Computed values

1. V2WO6 in P42/mnm: r2SCAN+rVV10 mean atomic volume 10.4 A^3/atom; vs lab value: volume 10.54 Å³/atom (diffraction)
2. LiC2O4(BF4) in Cm: r2SCAN meta-GGA theoretical lowest direct bandgap 8.16 eV
3. Cu3I4 in P-43m, cubic: r2SCAN+D3 mass per unit volume 5.68 g/cm3, N(E_F) 0.64 per eV per atom
4. BaMnFe4O8 in P3: r2SCAN+U maximum local magnetic moment 3.98 μ_B, μ_0M 0.33 T, lowest energy among non-FM spin configurations, referenced to FM -304 meV per magnetic atom